First-principles data

| Crystal | Space group | System | Theory | Remark | Volume [Å³ per atom] | experimental value |
|---|---|---|---|---|---|---|
| TaSn<sub>2</sub>ScO<sub>6</sub> | Pmm2 | - | MACE-MPA-0 (machine-learned potential) | - | 15 | - |
| Pb3Zr2TiO9 | Pm | - | MACE-MPA-0 (machine-learned potential) | - | 15 | - |
| Zn<sub>4</sub>CdTe<sub>5</sub> | I-4m2 | biaxially strained by +1% in the (001) plane | MACE-MPA-0 (machine-learned potential) | - | 31 | - |
| CuY<sub>2</sub>O<sub>4</sub> | I4/mmm | - | GGA-PBE | - | 13 | - |
| cubic Laves phase PbAu<sub>2</sub> | - | - | GGA-PBEsol | - | 21 | volume = 20.75 Å³/atom (diffraction) |
| In2Ga3AlAs6 | Cm | +0.5% biaxial strain in the (001) plane | MACE-MPA-0 (machine-learned potential) | - | 26 | - |
| TiSi2O6 | C2 | - | r2SCAN meta-GGA | - | 14 | - |
| Sn<sub>2</sub>SSe | R-3m | biaxially strained by -1% in the (10-10) plane | TPSS | - | 26 | - |
| orthorhombic cadmium metastannate | - | +2.25% strain applied along the [010] axis | r2SCAN meta-GGA | - | 12 | - |
| NiFe | Cm | - | MEAM (force field) | - | 12 | NiFe (P4/mmm): volume = 11.49 Å³/atom (diffraction) |
| Zn<sub>3</sub>P<sub>2</sub> (zinc phosphide) | Pn-3m | - | GGA-PBEsol | - | 18 | Zn3P2 (P42/nmc): volume = 18.59 Å³/atom (diffraction) |
| LiAgCuSe2 | C2/m | - | GGA-PBE | - | 23 | - |
| cinnabar-type mercury selenide | - | - | PBE+D3(BJ) | - | 26 | HgSe (F-43m): volume = 28.07 Å³/atom (diffraction) |
| BiSn | I-4m2 | - | r2SCAN meta-GGA | - | 31 | - |
| InGaP2 | Pmn21 | -1.5% biaxial strain in the (001) plane | GGA-PBE | - | 23 | - |
| Ti<sub>2</sub>PbBaO<sub>6</sub> | Pmm2 | biaxially strained by -1.5% in the (100) plane | AM05 | doubtful: it relaxed to a cell whose proportions differ from the given one's by over 8% | 13 | - |
| B2 NiMn | - | - | PET-OMat-S (machine-learned potential) | not the ground state | 12 | volume = 13.23 Å³/atom (diffraction) |
| Cd5SeTe4 | I-4 | - | bond-order (force field) | - | 33 | - |
| WGeSi | I4mm | - | GGA-PBE | - | 15 | - |
| defect chalcopyrite Al<sub>2</sub>HgSe<sub>4</sub> | I-4 | biaxially strained by +3% in the (110) plane | GGA-PBEsol | - | 26 | unstrained Al2HgSe4 (I-4): volume = 24.99 Å³/atom (diffraction) |
| AlRuLa<sub>2</sub>O<sub>6</sub> | P4/mmm | at 16 GPa | PET-OMAD-S (machine-learned potential) | - | 11 | - |
| ZnCdGeSiO6 | R3 | +2% uniaxial strain along [0001] | PET-OMat-S (machine-learned potential) | - | 11 | - |
| Pb3TiO5 | I4/mcm | - | GGA-PBEsol | - | 15 | - |
| Mn<sub>3</sub>B<sub>2</sub>O<sub>6</sub> | Pnnm | - | PBE+U | - | 11 | volume = 10.35 Å³/atom (diffraction) |
| Sn<sub>4</sub>Pt | Ccce | biaxially strained by -1.2% in the (001) plane | DFT-LDA | - | 22 | unstrained Sn4Pt (Ccce): volume = 23.39 Å³/atom (diffraction) |
| Ga<sub>5</sub>P<sub>3</sub>As<sub>2</sub> | R3m | biaxially strained by -1.2% in the (0001) plane | PET-MAD-S 1.6+D3(BJ) (machine-learned potential) | - | 21 | - |
| BaFe2PAs | I4mm | - | r2SCAN meta-GGA | - | 19 | - |
| RbAsF<sub>6</sub> (rubidium hexafluoroarsenate) | R-3 | - | DFT-LDA | - | 13 | - |
| C15 Zn<sub>2</sub>Zr | - | - | GGA-PBE | - | 17 | volume = 16.86 Å³/atom (diffraction) |
| CdSnO<sub>2</sub> | P4mm | - | PBE+D3(BJ) | - | 17 | - |
| ScAuCl<sub>4</sub> | C2/m | at 6 GPa | PET-MAD-S 1.6+D3(BJ) (machine-learned potential) | - | 21 | - |
| beta-Sb2Te3 | C2/m | at 2 GPa | PBE+D3(BJ) | - | 29 | Sb2Te3 (R-3m) at ambient pressure: volume = 31.97 Å³/atom (302 K, diffraction) |